rhombohedral F3KPb in R-3, no. 148 by PBE0 -> computed electronic band gap 6.2 eV
trigonal barium orthothiophosphate in P-3m1, no. 164 by G0W0@r2SCAN (with r2SCAN's spin-orbit coupling added) -> computed spin-orbit-corrected G0W0 minimum direct gap 3.74 eV, computed G₀W₀+SOC gap difference Eg(direct) − Eg(fundamental) 0.00 eV
trigonal S6SnZr2 in P-3m1, no. 164 by r2SCAN+rVV10 -> volumetric mass density 3.98 g/cc, cohesion energy 5.14 eV per atom
L21 AlCu2Mn by DFT (PBE) -> largest atom-resolved magnetic moment 3.37 μ_B, spontaneous magnetization 0.78 T, abs((N_↑ − N_↓)/(N_↑ + N_↓)) at EF 0.0 %, FM stabilisation energy against the most favourable competing order 130 meV per magnetic atom [experiment: ordered moment 3.7 μB (for Mn, 77 K, neutron diffraction), saturation magnetisation 0.912 T (low temperature, T to 0 K)]
hexagonal BCeNi4 in P6/mmm, no. 191 by DFT (PBE) -> volume 13 Å3/atom
rhombohedral scandium(III) oxide in R-3c, no. 167, non-spin-polarized by r2SCAN meta-GGA -> computed electronic band gap 4.8 eV [experiment: Sc2O3 (Ia-3): band gap 5.7 eV]
hexagonal hafnium triiodide in P6_3/mcm, no. 193 by r2SCAN+rVV10 -> formation energy from the elements -1.0 eV per atom
RbNaV2O6 in P-4 by r2SCAN meta-GGA -> volumetric mass density 2.40 g/cc, cohesion energy 5.28 eV per atom
MoSb2O6 in Fmm2 by r2SCANh -> volume 14 Å3/atom [experiment: MoSb2O6 (P-1): volume 14.05 Å³/atom (diffraction)]
tetragonal Mo5P4 in I4/m, no. 87 by DFT (PBE) -> formation energy from the elements -0.6 eV per atom
trigonal sulphur in P3_121, no. 152 by r2SCAN+rVV10 -> volumetric mass density 2.15 g/cc, cohesion energy 3.03 eV per atom [experiment: S (Fddd): cohesive energy 277 kJ/mol (sublimation energy); S (cycloheptasulfur (S7)): density 2.09 g/cm³ (single crystal, 193 K)]
tetragonal CrNbO6V in P4_2nm, no. 102 by r2SCAN+U -> volumetric mass density 5.13 g/cc, energy above the convex hull of competing phases 6 meV per atom